Computed values

Within PBEsol, ordered Zr$_{0.5}$Ti$_{0.25}$Hf$_{0.25}$N in P3m1, #156 is found to have a volume per atom of 11.1 Å^3/atom.

Within PBEsol, ordered Hf$_{0.25}$Zr$_{0.5}$Ti$_{0.25}$O$_2$ in Cmm2, #35 is found to have a volume per atom of 12.0 Å^3/atom.

Within r2SCAN, Ag1 La1 Mg1 Si2 in I$\bar{4}$m2, #119 is found to have a volume per atom of 20.4 Å^3/atom.

Ca2 H4 Pd1 in I4/mmm, #139 was studied in MACE-MPA-0 (machine-learned potential), where its volume per atom equals 12.7 Å^3/atom.

Within PET-OMAD-S (machine-learned potential), tetrarooseveltite (bismuth(III) arsenate) is found to have a volume per atom of 12.7 Å^3/atom. As measured, it has a volume of 12.58 Å³/atom (diffraction).

ordered TiGe$_{0.25}$Si$_{1.75}$ in P4mm, #99 was studied in HSE06, where its volume per atom equals 14.2 Å^3/atom.

Within r²SCAN-L, Ag1 Ga2 Pd2 Y1 in P$\bar{3}$m1, #164 is found to have a volume per atom of 18.1 Å^3/atom.

Ag1 Cd2 Ga1 Te4 in I$\bar{4}$2m, #121 was studied in PET-OMAD-S (machine-learned potential), where its volume per atom equals 32.1 Å^3/atom.

Ge3 Hf3 N8 in R$\bar{3}$m, #166 (-1.5% biaxial strain in the (11-20) plane) was studied in SevenNet-0 (machine-learned potential), where its volume per atom equals 11.7 Å^3/atom.

Within PET-OMat-S (machine-learned potential), L10 CoPt is found to have a volume per atom of 13.4 Å^3/atom. In experiments on it, the volume is 13.34 Å³/atom (diffraction).

Within AM05, Ag1 Ni2 Pd1 Sn2 in Cmmm, #65 (+2.4% biaxial strain in the (100) plane) is found to have a volume per atom of 17.8 Å^3/atom.

Within HSE06, Al4 N3 P1 in P3m1, #156 (at 3 GPa) is found to have a volume per atom of 12.2 Å^3/atom.

Sr2CuO4 in I4/mmm was studied in LDA, where its volume per atom equals 12.4 Å^3/atom.

Within SCAN+rVV10, N2 O1 Zr2 in I4/mmm, #139 is found to have a volume per atom of 17.7 Å^3/atom.

molybdenum phosphide in P$\bar{6}$m2, #187 was studied in HSE06, where its volume per atom equals 14.1 Å^3/atom. When it is measured, the volume is 14.35 Å³/atom (diffraction).

Within vdW-DF2, Bi1 Ge1 Te2 in R$\bar{3}$m, #166 is found to have a volume per atom of 34.6 Å^3/atom.

Within LDA, ordered ZnS$_{0.25}$Se$_{0.25}$Te$_{0.5}$ in Amm2, #38 is found to have a volume per atom of 23.5 Å^3/atom.

Ge2 La2 Se1 in R$\bar{3}$m, #166 was studied in r²SCAN+SOC, where its volume per atom equals 26.1 Å^3/atom.

Ca2Ag6AlGa3 in P-6m2 was studied in HSE06, where its volume per atom equals 20.2 Å^3/atom.

Within r²SCAN+rVV10, palladium is found to have a volume per atom of 14.7 Å^3/atom. Experimentally, it has a volume of 14.71 Å³/atom (diffraction).

Ag2 C3 Cu1 N3 Se3 in Cm, #8 was studied in r2SCAN, where its volume per atom equals 23.3 Å^3/atom.

CdHgBe2Te4 in P3m1 was studied in HSE06, where its volume per atom equals 28.5 Å^3/atom.

As2 O8 Sc1 Y1 in I$\bar{4}$m2, #119 was studied in LDA, where its volume per atom equals 11.9 Å^3/atom.

In1 Li2 Pd1 in F$\bar{4}$3m, #216 was studied in HSE06, where its volume per atom equals 16.1 Å^3/atom.